Formula & Symmetry & Case & lab value & Theory & Remark & Result \\
\hline
C3N6Y2 & R-3c, rhombohedral & Ti(Y) defect, 1 in every 8 substituted & - & hybrid DFT (HSE06) & doubtful & calculated widest gap in the density of states around E_F 2.603 eV \\
gallium aluminum arsenide (Ga4Al3As7) & Imm2, orthorhombic & - & - & DFT (PBEsol) & - & calculated widest gap in the density of states around E_F 0.934 eV; calculated gap between the highest occupied and lowest unoccupied levels 0.934 eV \\
sphalerite-type cadmium telluride & - & Si(Te) defect, 1 in every 16 substituted & undoped CdTe (F-43m): band gap 1.45 eV (bulk) & hybrid DFT (HSE06) & doubtful: the k-mesh, or the interpolation on it, may be too coarse & calculated widest gap in the density of states around E_F 0.846 eV; net spin magnetic moment per cell 2 μ_B; maximum local spin moment 0.286 μ_B \\
LaCu3S3 & R-3 & Bi substituting for S, 1 in 12 & - & DFT (r2SCAN) & - & calculated widest gap in the density of states around E_F 0.838 eV; calculated gap between the highest occupied and lowest unoccupied levels 0.000 eV \\
calcium copper oxide (CaCu2O4) & Pmna, orthorhombic & S(O) defect (site 1 of 2), doped with 6.25% sulfur & - & hybrid DFT (HSE06) & - & calculated widest gap in the density of states around E_F 2.370 eV; calculated gap between the highest occupied and lowest unoccupied levels 2.370 eV \\
MgS5SeZn5 & R3m, rhombohedral & - & - & SOGGA11-X & - & calculated widest gap in the density of states around E_F 4.669 eV; calculated gap between the highest occupied and lowest unoccupied levels 4.669 eV \\
calcium scandate & Cmcm, orthorhombic & Y(Ca) defect, 1 in every 6 substituted & - & hybrid DFT (HSE06) & - & calculated widest gap in the density of states around E_F 4.171 eV; calculated gap between the highest occupied and lowest unoccupied levels 0.000 eV \\
ordered Mg0.2Cd0.2Zn0.6O & Cm, monoclinic & - & - & DFT-LDA & - & calculated widest gap in the density of states around E_F 0.713 eV; calculated gap between the highest occupied and lowest unoccupied levels 0.713 eV \\
LiO8Sb3 & P2_1/c, monoclinic & - & - & DFT-LDA & - & calculated widest gap in the density of states around E_F 1.041 eV; calculated gap between the highest occupied and lowest unoccupied levels 1.041 eV \\
magnesium silver indium selenide (Mg2AgInSe4) & I-42m, tetragonal & - & - & DD-r²SCANH & - & calculated widest gap in the density of states around E_F 2.695 eV; calculated gap between the highest occupied and lowest unoccupied levels 2.695 eV \\
GaAl3N4 & I-42m & - & Al0.75Ga0.25N (alloy, wurtzite, P63mc): band gap 5.25 eV (film, 300 K, deep-UV photoluminescence) & DFT (r2SCAN) & - & calculated widest gap in the density of states around E_F 3.977 eV; calculated gap between the highest occupied and lowest unoccupied levels 3.977 eV \\
InAl3As4 & I212121 & neutral As vacancy (next to 3 Al and 1 In), 32-atom cell & - & hybrid DFT (HSE06) & - & calculated widest gap in the density of states around E_F 0.680 eV; calculated gap between the highest occupied and lowest unoccupied levels 0.000 eV \\
lutetium phosphate & I4_1/a, tetragonal & - & LuPO4 (I41/amd): optical gap 8.6 eV (host exciton creation energy) & hybrid DFT (HSE06) & - & calculated widest gap in the density of states around E_F 7.829 eV; calculated gap between the highest occupied and lowest unoccupied levels 7.829 eV \\
Cd6S2SeTe3 & Cm, monoclinic & - & - & hybrid DFT (HSE06) & - & calculated widest gap in the density of states around E_F 1.366 eV; calculated gap between the highest occupied and lowest unoccupied levels 1.366 eV \\
Pb3SSe3Sn & Amm2, orthorhombic & V(Sn) (q = 0) defect, 32-atom host supercell & - & HSEsol & doubtful: the cells may differ in a second way, such as a distortion that only some of them made, so their differences needn't come from the stated change & calculated widest gap in the density of states around E_F 0.470 eV; calculated gap between the highest occupied and lowest unoccupied levels 0.470 eV \\
thortveitite-type In2Ge2O7 & C2/m & - & band gap 4.43 eV & r²SCAN+D3(BJ) & - & calculated widest gap in the density of states around E_F 2.751 eV; calculated gap between the highest occupied and lowest unoccupied levels 2.751 eV \\
ordered MoS1.5Te0.5 & - & Re(Mo) defect (next to 4 S and 2 Te) in a sheet, 1 in every 12 substituted & - & DFT (PBEsol) & - & calculated widest gap in the density of states around E_F 1.329 eV; calculated gap between the highest occupied and lowest unoccupied levels 0.000 eV \\
ordered In0.5Al0.5I2 & P2_1/m, monoclinic & Al(In) (q = 0) defect, 24-atom host supercell & - & r²SCAN+rVV10 & - & calculated widest gap in the density of states around E_F 2.833 eV; calculated gap between the highest occupied and lowest unoccupied levels 2.833 eV \\
Cd2ZnTe3 & P1 & - & - & DFT (r2SCAN) & - & calculated widest gap in the density of states around E_F 1.293 eV; calculated gap between the highest occupied and lowest unoccupied levels 1.293 eV \\
Zn4Se3Te & Pmm2 & - & - & SCAN+rVV10 & - & calculated widest gap in the density of states around E_F 1.473 eV; calculated gap between the highest occupied and lowest unoccupied levels 1.473 eV \\
ordered In0.2Ga0.4Al0.4N & Imm2, orthorhombic & Ga(Al) (q = 0) defect, 30-atom host supercell & - & HISS & - & calculated widest gap in the density of states around E_F 3.766 eV; calculated gap between the highest occupied and lowest unoccupied levels 3.766 eV \\
6H-ZnS & P63mc & B substituting for Zn (site 2 of 3), 1 in 18 & undoped ZnS (6H, P63mc): band gap 3.84 eV & DFT (PBEsol) & - & calculated widest gap in the density of states around E_F 1.879 eV; calculated gap between the highest occupied and lowest unoccupied levels 0.000 eV \\
SrTa4O11 & P6322 & S substituting for O (site 2 of 3), 1 in 22 & - & SCAN0 & - & calculated widest gap in the density of states around E_F 4.834 eV; calculated gap between the highest occupied and lowest unoccupied levels 4.834 eV \\
Cl6GeKV & P312, trigonal & K(i) (q = 0) defect, 27-atom host supercell & - & DFT (PBEsol) & - & calculated widest gap in the density of states around E_F 1.293 eV; calculated gap between the highest occupied and lowest unoccupied levels 0.000 eV \\